Crystal & Space group & Case & measured & Method & Remark & Result \\
\hline
WVSe4 & P-6m2, #187 & uniaxial strain ∥ [1-100]: -0.75% & - & vdW-DF-cx & - & density of states within about 0.2 eV of the Fermi level 0.250 states/eV per atom; spin polarisation near the Fermi level -31.87 %; largest spin moment on one atom 0.950 μB \\
LiBeAs & P4/nmm & - & density 3.41 g/cm³ (ZrSiS type, single crystal), a = 3.749, c = 6.219 Å (X-ray diffraction) & GGA-PBE & - & density 3.446 g/cm³; mean distance to the nearest neighbour 2.449 Å; lattice constant a 3.752 Å; lattice constant c 6.220 Å; mean distance from the Be site to its 12 nearest neighbours 2.616 Å \\
Ba2SnTi3O9 & P4/mmm, #123 & - & - & GGA-PBEsol & - & lowest optical phonon at the zone centre (negative if imaginary) -175.1 cm⁻¹ \\
CoNi3Si8 & P4/mmm, #123 & (001) in-plane biaxial strain of +2% & - & GGA-PBEsol & - & theoretical band gap 0.00 eV \\
LiPd & P-6m2 & - & - & WC & - & bulk modulus 92 GPa \\
TiV2NbSi4 & Pmm2, #25 & - & - & SCAN & doubtful: it includes the strain energy of another functional's geometry & formation energy -0.35 eV/atom \\
InGaSbAs & I212121 & - & - & GGA-PBE & - & formation energy -0.19 eV/atom \\
In3GaAs4 & R3m & - & - & GGA-PBE & doubtful: it includes the strain energy of another functional's geometry & formation energy -0.24 eV/atom \\
K3TeF & Pm-3m & +2.4% biaxial strain in the (001) plane, other dimensions held & - & GGA-PBEsol & - & mean distance to the nearest neighbour 2.861 Å; shortest distance from F to its first shell of neighbours 2.611 Å; longest distance from F to its first shell of neighbours 2.674 Å \\
SrBeTiPb2 & P4/nmm, #129 & - & - & GGA-PBEsol & doubtful & net magnetic moment 0.28 μB/atom \\
TiBiFe2O6 & R3, #146 & (0001) in-plane biaxial strain of +1% & - & GGA-PBEsol & - & volume 11.4 Å³/atom \\
As3Fe2AlO9 & Cmmm, #65 & - & - & PET-OMat-S (machine-learned potential) & doubtful: it relaxed to a cell whose proportions differ from the given one's by over 8% & volume 11.6 Å³/atom \\
1T-palladium diselenide & - & - & - & rev-vdW-DF2 & - & density of states within about 0.2 eV of the Fermi level 0.425 states/eV per atom; mean Fermi velocity 5.207 10⁵ m/s; energy relative to the pyrite structure -32.28 meV/atom \\
CoCuSn2 & Pmn21, #31 & - & - & GGA-PBEsol & doubtful: it includes the strain energy of another functional's geometry & formation energy -0.02 eV/atom \\
Fe2AsO5 & Imma, #74 & - & - & GGA-PBE & - & largest spin moment on one atom 3.904 μB \\
ordered Cd0.5Hg0.5S & P-4m2, #115 & uniaxial strain ∥ [110]: +1% & - & GGA-PBEsol & - & mean transverse strain -0.430 % \\